Q: What does LDA give for HfZr6CN6 (Cm) (-0.75% biaxial strain in the (100) plane)?
A: The lattice constant a is 10.21 Å, the lattice constant b is 4.499 Å, the lattice constant c is 7.126 Å, the density is 8.429 g/cm³, the mean distance to the nearest neighbour is 2.242 Å and the shortest distance from Hf to its first shell of neighbours is 2.220 Å.

Q: What does PBE give for Ta2NbCo9 (P-3m1)?
A: The lattice constant a is 5.136 Å, the lattice constant c is 6.292 Å, the density is 11.38 g/cm³, the mean distance to the nearest neighbour is 2.567 Å, the shortest distance from Ta to its first shell of neighbours is 2.567 Å and the longest distance from Ta to its first shell of neighbours is 2.571 Å.

Q: What does PBE give for AgNiAsBr (R3m) (at 4.5 GPa)?
A: The lattice constant a is 3.459 Å, the lattice constant c is 21.93 Å, the density is 7.045 g/cm³, the mean distance to the nearest neighbour is 2.477 Å, the shortest distance from Ni to its first shell of neighbours is 2.369 Å and the longest distance from Ni to its first shell of neighbours is 2.541 Å.

Q: What does PBEsol give for Hg6Si2O7 (C2/m) (biaxially strained by +1% in the (010) plane)?
A: The lattice constant a is 11.96 Å, the lattice constant b is 7.449 Å, the lattice constant c is 6.087 Å, the density is 9.009 g/cm³, the mean distance to the nearest neighbour is 1.857 Å and the shortest distance from Hg to its first shell of neighbours is 2.173 Å.
When Hg6Si2O7 (C2/m) is measured, a = 11.725, b = 7.698, c = 5.967 Å (Guinier X-ray powder diffraction, on the paper's own axes). When unstrained Hg6Si2O7 (edgarbaileyite, C2/m) is measured, the density is 9.11 g/cm³ (calculated from cell data, X-ray cell).

Task: estimate the r²SCAN result for InBr (Cmcm) (at 4.5 gigapascals).
Answer: lattice constant a 4.324 Å, lattice constant b 11.74 Å, lattice constant c 4.371 Å, density 5.826 g/cm³, mean distance to the nearest neighbour 2.933 Å and shortest distance from Br to its first shell of neighbours 2.933 Å
As measured, InBr (Cmcm) has a = 4.46, b = 12.39, c = 4.73 Å (diffraction, on the paper's own axes). As measured, InBr (orthorhombic, Cmcm) at ambient pressure has a density of 4.96 g/cm³.

Q: What does PBEsol give for ordered Cs0.5Rb0.5PbBr3 (P4/mmm)?
A: The lattice constant a is 5.854 Å, the lattice constant c is 11.76 Å, the density is 4.585 g/cm³ and the mean distance to the nearest neighbour is 3.171 Å.

Q: What does r²SCAN give for Al6N5P (Cm)?
A: The lattice constant a is 16.91 Å, the lattice constant b is 3.215 Å, the lattice constant c is 5.166 Å, the density is 3.109 g/cm³, the mean distance to the nearest neighbour is 1.920 Å and the β of the conventional cell is 90.38 °.

Task: estimate the PBEsol result for KLi3GeO4 (P-1).
Answer: lattice constant a 5.481 Å, lattice constant b 5.983 Å, lattice constant c 6.714 Å, density 3.243 g/cm³, mean distance to the nearest neighbour 1.925 Å and shortest distance from Ge to its first shell of neighbours 1.766 Å

Task: estimate the PBE result for monoclinic HfO2 (-1% [010] uniaxial strain).
Answer: lattice constant a 5.184 Å, lattice constant b 5.156 Å, lattice constant c 5.370 Å, density 9.884 g/cm³, mean distance to the nearest neighbour 2.083 Å and shortest distance from O to its first shell of neighbours 2.048 Å
When HfO2 (P21/c) is measured, a = 5.116, b = 5.172, c = 5.295 Å (on the paper's own axes). When unstrained HfO2 (monoclinic, baddeleyite type, P21/c) is measured, the density is 10.108 g/cm³ (298 K, X-ray density).

Task: estimate the PBE result for Mn5SnGe2 (Pbam).
Answer: lattice constant a 5.514 Å, lattice constant b 11.06 Å and lattice constant c 3.667 Å

Task: estimate the r²SCAN result for YScTaNbO8 (P2) (-2.4% uniaxial strain along [001]).
Answer: lattice constant a 5.035 Å, lattice constant b 5.686 Å, lattice constant c 5.058 Å, density 6.151 g/cm³, mean distance to the nearest neighbour 1.954 Å and shortest distance from O to its first shell of neighbours 1.869 Å

Task: estimate the PBE result for PrCr4Ge2 (P42/mnm).
Answer: lattice constant a 7.398 Å and lattice constant c 4.140 Å

Task: estimate the PBEsol result for Cs2LiSbI6 (Fm-3m) (at 1.5 gigapascals).
Answer: lattice constant a 11.50 Å, density 5.052 g/cm³, mean distance to the nearest neighbour 3.072 Å, shortest distance from Cs to its first shell of neighbours 4.065 Å, longest distance from Cs to its first shell of neighbours 4.065 Å and change in volume -7.299 %

Task: estimate the r²SCAN result for TiTaMo4 (P2/m).
Answer: lattice constant a 2.807 Å, lattice constant b 4.454 Å, lattice constant c 7.709 Å, density 10.55 g/cm³, mean distance to the nearest neighbour 2.707 Å and β of the conventional cell 90.03 °

Task: estimate the LDA result for InScZnO4 (R3m) (at 4 GPa).
Answer: lattice constant a 3.350 Å, lattice constant c 25.83 Å, density 5.737 g/cm³, mean distance to the nearest neighbour 1.993 Å, shortest distance from Zn to its first shell of neighbours 1.933 Å and longest distance from Zn to its first shell of neighbours 1.996 Å

Q: What does PBEsol give for Al2Ga2SiO8 (C2/m)?
A: The lattice constant a is 12.00 Å, the lattice constant b is 2.894 Å, the lattice constant c is 9.187 Å, the density is 4.491 g/cm³, the mean distance to the nearest neighbour is 1.816 Å and the β of the conventional cell is 125.9 °.

Q: What does PBE give for Al2PBr (R-3m) (at 2 gigapascals)?
A: The lattice constant a is 3.737 Å, the lattice constant c is 19.80 Å, the density is 3.429 g/cm³, the mean distance to the nearest neighbour is 2.623 Å, the shortest distance from Al to its first shell of neighbours is 2.516 Å and the longest distance from Al to its first shell of neighbours is 2.516 Å.

Q: What does r²SCAN give for ZnGaAlO4 (Imma) (biaxially strained by +3% in the (100) plane)?
A: The lattice constant a is 5.658 Å, the lattice constant b is 6.021 Å, the lattice constant c is 8.479 Å, the density is 5.199 g/cm³, the mean distance to the nearest neighbour is 1.957 Å and the shortest distance from O to its first shell of neighbours is 1.930 Å.

Q: What does PBEsol give for CoAgAl2 (P4/mmm) (NSP calculation)?
A: The lattice constant a is 2.842 Å, the lattice constant c is 6.729 Å, the density is 6.745 g/cm³ and the mean distance to the nearest neighbour is 2.539 Å.

Task: estimate the r²SCAN result for PbSnSTe (Pmm2).
Answer: lattice constant a 4.312 Å, lattice constant b 6.206 Å, lattice constant c 4.688 Å, density 6.428 g/cm³, mean distance to the nearest neighbour 2.924 Å and shortest distance from Pb to its first shell of neighbours 3.118 Å

Q: What does PBEsol give for BaSeO4 (F-43m)?
A: The lattice constant a is 7.564 Å, the density is 4.301 g/cm³ and the mean distance to the nearest neighbour is 1.900 Å.

Task: estimate the PBE+U result for Cd2MnO4 (I41/acd).
Answer: lattice constant a 5.217 Å and lattice constant c 24.41 Å

Q: What does PBE+U give for Eu4Ti3O10 (I4/mmm)?
A: The lattice constant a is 3.942 Å and the lattice constant c is 28.27 Å.
As measured, it has a = 3.9, c = 28.1 Å (Sr4Ti3O10 type).

Task: estimate the PBE+U result for GdOs4Sn6 (I-42m).
Answer: lattice constant a 6.935 Å and lattice constant c 9.994 Å

Task: estimate the PBE result for B2 AuCd (Pm-3m).
Answer: lattice constant a 3.387 Å, density 13.23 g/cm³ and mean distance to the nearest neighbour 2.933 Å
When it is measured, a = 3.323 Å (high-temperature, CuZn structure). When AuCd (trigonal, P31m) is measured, the density is 14.02 g/cm³ (298 K, X-ray density, X-ray diffraction).

Q: What does PBEsol give for BiSb (P2/c) (biaxially strained by -1% in the (001) plane)?
A: The lattice constant a is 4.505 Å, the lattice constant b is 8.780 Å, the lattice constant c is 7.672 Å, the density is 8.652 g/cm³, the mean distance to the nearest neighbour is 2.961 Å and the shortest distance from Sb to its first shell of neighbours is 2.925 Å.
Experiment gives unstrained BiSb (R-3m) a density of 8.392 g/cm³ (284.15 K, specific gravity of Bi-Sb alloy).

Q: What does PBEsol give for Ta3N5 (Cmcm) (-1% biaxial strain in the (001) plane)?
A: The lattice constant a is 3.845 Å, the lattice constant b is 10.12 Å, the lattice constant c is 10.33 Å, the density is 10.13 g/cm³, the mean distance to the nearest neighbour is 1.984 Å and the shortest distance from N to its first shell of neighbours is 1.940 Å.
In experiments on Ta3N5 (Cmcm), a = 3.893, b = 10.264, c = 10.264 Å (diffraction, on the paper's own axes). In experiments on unstrained Ta3N5 (Cmcm), the density is 9.85 g/cm³.

Task: estimate the PBEsol result for Nb6As5P (C2).
Answer: lattice constant a 4.840 Å, lattice constant b 11.53 Å, lattice constant c 7.643 Å, density 7.899 g/cm³, mean distance to the nearest neighbour 2.570 Å and β of the conventional cell 108.3 °

Q: What does PBE+D3(BJ) give for BiSb3Se4Te2 (Pm) (biaxially strained by +1.5% in the (001) plane)?
A: The lattice constant a is 7.274 Å, the lattice constant b is 4.190 Å, the lattice constant c is 9.727 Å, the density is 6.622 g/cm³, the mean distance to the nearest neighbour is 2.861 Å and the shortest distance from Se to its first shell of neighbours is 2.742 Å.

Q: What does PBE+D3(BJ) give for WMo3Se3S3Te2 (Pm) (+4.5% biaxial strain in the (001) plane)?
A: The lattice constant a is 5.904 Å, the lattice constant b is 3.430 Å, the lattice constant c is 12.68 Å, the density is 6.853 g/cm³, the mean distance to the nearest neighbour is 2.514 Å and the shortest distance from Mo to its first shell of neighbours is 2.435 Å.

Q: What does PBEsol give for RuNiAl2 (Cmmm) (+2% [100] uniaxial strain)?
A: The lattice constant a is 5.853 Å, the lattice constant b is 11.51 Å, the lattice constant c is 3.005 Å, the density is 7.015 g/cm³, the mean distance to the nearest neighbour is 2.515 Å and the shortest distance from Ni to its first shell of neighbours is 2.515 Å.

Task: estimate the LDA result for Ni3Cu3Sn2 (Pmm2).
Answer: lattice constant a 4.194 Å, lattice constant b 5.294 Å, lattice constant c 4.555 Å, density 9.919 g/cm³, mean distance to the nearest neighbour 2.543 Å and shortest distance from Ni to its first shell of neighbours 2.556 Å